Volume: calculated and measured

HoScO3 (Pnma)
- lab: 12.26 Å³/atom (diffraction)
- calculated, r²SCAN: 12.1 Å³/atom
- calculated, HSE: 12.09 Å³/atom
- calculated, r2SCAN+rVV10: 12 Å³/atom
- calculated, GGA-PBE: 12.38 Å³/atom

Li5SbS3I2 (Pnnm)
- lab: 24.13 Å³/atom (diffraction)
- calculated, r²SCAN: 24.24 Å³/atom

FeB-type YNi
- lab: 20.34 Å³/atom (diffraction)
- calculated, r²SCAN: 20.09 Å³/atom
- calculated, revPBE+D3: 19.26 Å³/atom
- calculated, GGA-PBEsol: 19.34 Å³/atom
- calculated, PBE0: 19.91 Å³/atom
- calculated, HSE: 19.94 Å³/atom
- calculated, GGA-PBE: 20.26 Å³/atom
- calculated, RPBE: 20.97 Å³/atom
- calculated, PET-OMat-S (machine-learned potential): 20.16 Å³/atom

EuZnGeS4 (Fddd)
- lab: 23.04 Å³/atom (296 K, diffraction)
- calculated, DFT-LDA: 20.71 Å³/atom
- calculated, r²SCAN: 22.83 Å³/atom
- calculated, GGA-PBE: 23.03 Å³/atom
- calculated, PBE+D3: 21.85 Å³/atom
- calculated, r2SCAN+rVV10: 22.3 Å³/atom
- calculated, GGA-PBEsol: 21.55 Å³/atom
- calculated, r2SCAN+D4: 22.43 Å³/atom
- calculated, PBE0: 23.51 Å³/atom

Sr2InTaO6 (C2/m)
- lab: 13.61 Å³/atom (diffraction)
- calculated, GGA-PBEsol: 13.38 Å³/atom
- calculated, GGA-PBE: 13.83 Å³/atom
- calculated, r²SCAN: 13.52 Å³/atom
- calculated, DFT-LDA: 12.96 Å³/atom
- calculated, HSE: 13.4 Å³/atom
- calculated, PET-OMat-S+D3(BJ) (machine-learned potential): 13.6 Å³/atom
- calculated, MACE-MPA-0 (machine-learned potential): 13.91 Å³/atom
- calculated, OFR2: 13.4 Å³/atom

RbBS2 (R-3c)
- lab: 26.48 Å³/atom (diffraction)
- calculated, PET-OMAD-S (machine-learned potential): 26.8 Å³/atom
- calculated, r2SCAN+rVV10: 26.49 Å³/atom
- calculated, HSE: 28.34 Å³/atom
- calculated, GGA-PBEsol: 26.82 Å³/atom
- calculated, the RPA on the volume (on r2SCAN's orbitals): 26.48 Å³/atom
- calculated, r²SCAN: 27.56 Å³/atom

layered LiFe(SO4)(OH)
- lab: 10.15 Å³/atom (diffraction)
- calculated, r2SCAN+U: 10.19 Å³/atom

antifluorite K2OsBr6
- lab: 30.35 Å³/atom (diffraction)
- calculated, PET-OMat-S (machine-learned potential): 32.58 Å³/atom
- calculated, GGA-PBE: 32.5 Å³/atom
- calculated, GGA-PBEsol: 29.53 Å³/atom
- calculated, DFT-LDA: 27.26 Å³/atom
- calculated, MACE-MPA-0 (machine-learned potential): 33.7 Å³/atom
- calculated, r²SCAN: 30.76 Å³/atom